AgLa (Pm-3m), lattice fixed to that of MgLa by HSE -> density of states N(E) averaged over approximately EF ± 0.2 eV 0.625 states/eV per atom, average Fermi velocity 6.757 10⁵ m/s
Ba2AgCu (R3m), (11-20) biaxial strain, ε∥ = -3%, ε⊥ = 0 by PBEsol+D3(BJ) -> density of states N(E) averaged over approximately EF ± 0.2 eV 0.673 states/eV per atom, average Fermi velocity 3.703 10⁵ m/s
ZnCuO2 (P4/mmm) by HSE06+D3(BJ) -> density of states N(E) averaged over approximately EF ± 0.4 eV 0.283 states/eV per atom, highest Γ-point phonon frequency of the simulation cell 510.9 cm⁻¹, mixing energy relative to ZnO and CuO in the Fm-3m structure -3.958 meV atom⁻¹
BaSrYAsO6 (F-43m) by r²SCAN (remark: doubtful) -> hole conductivity effective mass (directional harmonic mean) 1.414 m₀
ordered Ga0.8Al0.2Sb (I-4m2) by GGA-PBEsol -> minimum optical phonon frequency ω_min at the Γ point (imaginary modes negative) 43.51 cm⁻¹, lattice thermal conductivity (κxx + κyy + κzz)/3 at 300 K 24.27 W/(m K), lattice thermal conductivity perpendicular to the c axis at 300 K 26.66 W/(m K), lattice thermal conductivity (κxx + κyy + κzz)/3 at 300 K with one isotope per element 24.76 W/(m K)
CoPt2Al4 (R-3m) by r²SCAN -> volume per atom 14.6 A^3/atom
lithium hexafluorogermanate (P-31m) by RS-DDH -> calculated energy gap 11.78 eV
Ta2Se (P4/nmm), uniaxially strained by -1.6% along [110] by LDA -> density of states N(E) averaged over approximately EF ± 0.2 eV 0.678 states/eV per atom
SrAu2 (Fd-3m) by optB86b-vdW -> formation energy from the elements -0.61 eV atom⁻¹
LuScV2O8 (I-4) by HSE -> volume per atom 10.9 A^3/atom
beta-SeO2 (Pmc21), +1.6% biaxial strain in the (001) plane by optB88-vdW -> volume per atom 14.5 A^3/atom; vs expt.: unstrained SeO2 (P42/mbc): volume = 14.75 Å³/atom (286 K, diffraction)
KYS2 (P6_3/mmc) by HSE -> calculated lowest direct band-gap energy E_dir 4.015 eV
LuCuIn3 (I4mm) by HSE -> calculated energy gap 0.00 eV
KTl2NbSe4 (I-42m) by TPSS -> formation energy from the elements -0.78 eV atom⁻¹
Sn6AsP5 (Cm) by SCAN+rVV10 -> hole conductivity effective mass (directional harmonic mean) 0.203 m₀, mixing energy relative to SnP and SnAs in the C2/m structure 1.44 meV atom⁻¹
Mg3Hf2TiIr3Al3 (Imm2), +1.5% biaxial strain in the (001) plane by GGA-PBEsol (remark: without LO-TO splitting) -> ω_max(Γ) 381 cm⁻¹
strontium carbonate (R3m) by GGA-PBEsol -> εs 8.5; vs expt.: SrCO3 (Pnma): static permittivity = 8.85 (powder, 298 K, dielectric measurement at 200 kHz)
BaPbSSe (R3m) by HSE -> calculated lowest direct band-gap energy E_dir 2.417 eV, hole conductivity effective mass (directional harmonic mean) 0.410 m₀
Sn3Cu2In (P-6m2) by PET-OMat-S (machine-learned potential) -> minimum optical phonon frequency ω_min at the Γ point (imaginary modes negative) -29.15 cm⁻¹
Cu2CdIn2Se5 (Cm) by GAM -> volume per atom 28.1 A^3/atom
CsKScInCl6 (R3) by HSE -> calculated energy gap 3.85 eV
ReTiB2 (Amm2) by r²SCAN -> density 10.69 g/cm3, avg. NN distance rNN 2.062 Å, lattice constant a 3.042 Å, unit cell dimension b 3.139 Å, c lattice constant 8.317 Å, mean distance d_avg of the 6 nearest atoms from the Ti site 2.297 Å
Zr2PtS6 (P-3m1), uniaxial strain ∥ [1-100]: +3%, transverse dimensions constant by HSE06+D3 -> calculated energy gap 1.36 eV
AlSiP (P3m1), uniaxially strained by -1.5% along [0001] by HSE -> calculated energy gap 1.67 eV
LiBrF4 (I-4) by rev-vdW-DF2 -> calculated energy gap 3.18 eV
Sc3S2 (R-3m), uniaxially strained by +2.4% along [0001] by r²SCAN -> lattice constant a 3.569 Å, c lattice constant 26.92 Å, density 3.338 g/cm3, avg. NN distance rNN 2.600 Å, shortest S nearest-neighbour distance 2.591 Å, maximum first-shell S–neighbour separation r_max 2.615 Å
CaMg2Ga2N4 (Cm) by r²SCAN (remark: without LO-TO splitting) -> ω_max(Γ) 750 cm⁻¹
Nb2Ga3Pd3 (C222) by GGA-PBEsol (remark: doubtful: the cell and its end members may not have kept one structure) -> mixing energy relative to NbPd3 and NbGa3 in the I4/mmm structure 86.38 meV atom⁻¹
B1-molybdenum mononitride (Fm-3m) by SevenNet-l3i5 (machine-learned potential) -> highest Γ-point phonon frequency of the simulation cell 307.3 cm⁻¹
LaCoP (I4_1md) by r²SCAN (remark: doubtful: a missing or small moment may come from starting with too little spin, or none) -> density 6.734 g/cm3, avg. NN distance rNN 2.524 Å, lattice constant a 4.075 Å, c lattice constant 13.59 Å, mean distance d_avg of the 3 nearest atoms from the Co site 2.310 Å
ordered CdTe0.5Se0.5 (P-4m2) by LDA -> mixing energy relative to CdTe and CdSe in the F-43m structure 13.98 meV atom⁻¹
NbMoS3Se (P3m1), uniaxially strained by -0.75% along [11-20] by r²SCAN+D3(BJ) -> density of states N(E) averaged over approximately EF ± 0.2 eV 0.475 states/eV per atom, elastic strain energy 0.572 meV atom⁻¹, σ (uniaxial, tension positive) -1.347 GPa